{"compound": "zinc-blende Sn0.5Ge0.5", "system": "under an applied pressure of 6 GPa", "method": "PET-OMat-S (machine-learned potential)", "remark": "without LO-TO splitting", "highest Γ-point phonon frequency [1/cm]": 250}
{"compound": "BaMgOS", "space_group": "R3m", "method": "MACE-MPA-0 (machine-learned potential)", "remark": "without LO-TO splitting", "highest Γ-point phonon frequency [1/cm]": 333}
{"compound": "ordered Sn0.25Ge0.75Te", "space_group": "C2/m", "method": "PET-MAD-S 1.6 (machine-learned potential)", "remark": "without LO-TO splitting", "highest Γ-point phonon frequency [1/cm]": 152}
{"compound": "cesium chloride", "space_group": "Pm-3m", "system": "under biaxial strain of -3% in the (110) plane", "method": "AM05", "remark": "without LO-TO splitting", "highest Γ-point phonon frequency [1/cm]": 114, "experimental value": "CsCl (Pm-3m): highest zone-centre phonon = 101 cm⁻¹ (film, far-infrared transmission)"}
{"compound": "ordered Sc0.25Ga0.25Al0.5N", "space_group": "P4mm", "method": "DFT (PBE)", "remark": "without LO-TO splitting", "highest Γ-point phonon frequency [1/cm]": 731}
{"compound": "ordered Mg0.5Zn0.5GeO3", "space_group": "R3", "method": "MACE-MPA-0 (machine-learned potential)", "remark": "without LO-TO splitting", "highest Γ-point phonon frequency [1/cm]": 651}
{"compound": "α-titanium", "space_group": "P6_3/mmc", "system": "under biaxial strain of +0.8% in the (0001) plane", "method": "DFT (PBE)", "remark": "without LO-TO splitting", "highest Γ-point phonon frequency [1/cm]": 187}
{"compound": "KMgScN2", "space_group": "P-4m2", "system": "+0.8% [001] uniaxial strain", "method": "DFT (PBEsol)", "remark": "without LO-TO splitting", "highest Γ-point phonon frequency [1/cm]": 504}